r2SCAN+rVV10 gives RhSn3PO4 (R3) a volume per atom of 15.1 Å^3/atom.
r2SCAN predicts that BaPt2AuGe (P4mm) has a volume per atom of 21.2 Å^3/atom.
r2SCAN predicts that Nb2B3 (Cmcm) has a volume per atom of 10.1 Å^3/atom.
r2SCAN predicts that CaHf(H2PO2)6 (R-3) has a volume per atom of 12.5 Å^3/atom.
r2SCAN gives Li6AgBiO6 (R-3m) a volume per atom of 10.4 Å^3/atom.
r2SCAN predicts that CaCO3 (P-1) has a volume per atom of 12.0 Å^3/atom. As measured, it has a volume of 11.35 Å³/atom (293 K, diffraction).
rev-vdW-DF2 gives Nb5Mo4Pd (P4/mmm) a volume per atom of 16.6 Å^3/atom.
r2SCAN gives K3(NO2)2I (C2/m) a volume per atom of 23.6 Å^3/atom.
r2SCAN gives CsClF (I4/mmm) a volume per atom of 28.7 Å^3/atom.
r2SCAN gives ZrGe (Pnma) a volume per atom of 18.8 Å^3/atom.
r2SCAN predicts that BaPtAs2 (Cmcm) has a volume per atom of 23.5 Å^3/atom.
PBEsol gives Pd2HgH2 (I4/mmm) a volume per atom of 11.0 Å^3/atom.